Computed values

crystal	symmetry	method	remark	top zone-centre optical mode [cm^-1]	lab value
rocksalt CaS	-	revPBE	without LO-TO splitting	203	highest zone-centre phonon 229 cm⁻¹ (single crystal, infrared reflection)
scheelite-type MoPbO4	-	HSE06	without LO-TO splitting	919	highest zone-centre phonon 876 cm⁻¹ (tetragonal wulfenite, powder, Raman spectroscopy)
orthorhombic K3SbS4	-	vdW-DF2	without LO-TO splitting	329	highest zone-centre phonon 390 cm⁻¹ (powder, Raman)
orthorhombic YFeO3	Pnma	LAK	without LO-TO splitting	630	-
rocksalt AgBr	Fm-3m	HSE06	without LO-TO splitting	67	highest zone-centre phonon 79 cm⁻¹ (290 K, far-infrared reflection)
Cu3BiS3	P212121	RPBE	without LO-TO splitting	310	Cu3BiS3 (P212121): highest zone-centre phonon 331 cm⁻¹ (film, Raman)
ZrSiS	P4/nmm	BEEF-vdW	without LO-TO splitting	340	highest zone-centre phonon 347 cm⁻¹ (tetragonal PbFCl-type, single crystal, 300 K, Raman spectroscopy)
orthorhombic Cs2SO4	-	RPBE	without LO-TO splitting	1067	-
kyawthuite (BiSbO4)	-	HSE06+D3	without LO-TO splitting	812	highest zone-centre phonon 783 cm⁻¹ (powder, Raman)
trippkeite (CuAs2O4)	-	revPBE	it relaxed far from the starting structure; without LO-TO splitting	736	highest zone-centre phonon 806.4 cm⁻¹ (tetragonal trippkeite (schafarzikite type), 295 K, Raman spectroscopy)
calcite-type FeBO3	R-3c	PBE0	without LO-TO splitting	1248	-
KPb2Cl5	P21/c	PET-OMat, harmonic, on a structure that the potential relaxed and DFT didn't	it relaxed far from the starting structure; without LO-TO splitting	205	-
3C-SiC	F-43m	revTPSS	without LO-TO splitting	785	highest zone-centre phonon 797.5 cm⁻¹ (3C (zinc blende), 292 K, FTIR reflectance)
SbSeI	Pnma	r2SCAN	without LO-TO splitting	222	SbSeI (Pnma): highest zone-centre phonon 207 cm⁻¹ (film, Raman)
wurtzite BeO	P63mc	HSEsol	without LO-TO splitting	907	highest zone-centre phonon 1097 cm⁻¹ (bromellite, Raman)
zinc-blende ZnSe	F-43m	r2SCAN0	without LO-TO splitting	208	highest zone-centre phonon 207 cm⁻¹ (zincblende, Raman scattering)
InSb	-	PET-OMAD, harmonic, on a structure that the potential relaxed and DFT didn't	without LO-TO splitting	175	highest zone-centre phonon 180 cm⁻¹ (zinc blende, Raman spectroscopy)
β-MnS	-	revPBE	without LO-TO splitting	269	MnS (rock salt, Fm-3m): highest zone-centre phonon 185 cm⁻¹ (infrared reflectance)
BiTeI	P3m1	r2SCAN+D3	without LO-TO splitting	153	highest zone-centre phonon 150 cm⁻¹ (trigonal layered ambient-pressure phase, single crystal, polarised Raman spectroscopy)
ilmenite-type TiMnO3	-	HSEsol	without LO-TO splitting	708	highest zone-centre phonon 684 cm⁻¹ (ilmenite, ceramic, 300 K, Raman spectroscopy)
1T-ZrSe2	P-3m1	revTPSS	without LO-TO splitting	249	-
α-AlTi3C2	-	BLYP	without LO-TO splitting	628	highest zone-centre phonon 658 cm⁻¹ (Raman scattering)
InTe-II	-	r2SCANh	without LO-TO splitting	81	-
3R-GaCuO2	-	optB86b-vdW	without LO-TO splitting	693	highest zone-centre phonon 729 cm⁻¹ (rhombohedral delafossite, Raman spectroscopy)